Simulation summary

crystal & symmetry & theory & theoretical band gap [eV] & experiment \\
\hline
orthorhombic AgInS$_{2}$ & - & hybrid DFT (HSE06) & 1.6 & band gap = 1.96 eV (orthorhombic, single crystal) \\
Cs$_{2}$Pt$_{3}$Ge$_{4}$ & Ibam, No. 72 & hybrid DFT (HSE06) & 0.0 & - \\
NiGe$_{2}$ & Cmce, No. 64 & DFT (PBEsol) & 0.0 & - \\
Cs2SiSe3 & C2/m & DFT (r2SCAN) & 2.6 & - \\
ThCdAsN & R-3m & HSE06+D3 & 1.1 & - \\
Heusler YPd$_{2}$Pb & - & DFT (r2SCAN) & 0.0 & band gap = 0 eV (BiF3 type, a metal, no gap) \\
PbPtCl$_{6}$ & R$\bar{3}$, No. 148 & hybrid DFT (HSE06) & 2.5 & - \\
BiCl$_{3}$ & Cmcm, No. 63 & r2SCAN+rVV10 & 3.1 & - \\
Ba$_{2}$ThN$_{2}$ & P$\bar{3}$m1, No. 164 & r2SCAN+rVV10 & 0.0 & - \\
LaIrSi$_{2}$ & Cmcm, No. 63 & DFT (r2SCAN) & 0.0 & band gap = 0 eV (oC16 (CeNiSi2 type), a metal, no gap) \\
Ba$_{2}$CuO$_{2}$I & C2/m, No. 12 & DFT (PBE) & 2.0 & - \\
CsSb$_{4}$O$_{6}$Cl & P6/mmm, No. 191 & hybrid DFT (HSE06) & 3.9 & - \\
rock-salt AgBr & Fm-3m & an optimally tuned hybrid with spin-orbit coupling & 2.8 & band gap = 2.69 eV (4.2 K, optical absorption) \\
NaTaO$_{2}$ & P6$_{3}$/mmc, No. 194 & hybrid DFT (HSE06) & 2.4 & - \\
YAgTe$_{2}$ & P$\bar{4}$2$_{1}$m, No. 113 & hybrid DFT (HSE06) & 1.4 & - \\
BiCoO$_{3}$ & Pnma, No. 62 & r2SCAN+U & 1.1 & BiCoO3 (tetragonal perovskite, P4mm): band gap = 1.7 eV (powder, soft X-ray emission and absorption) \\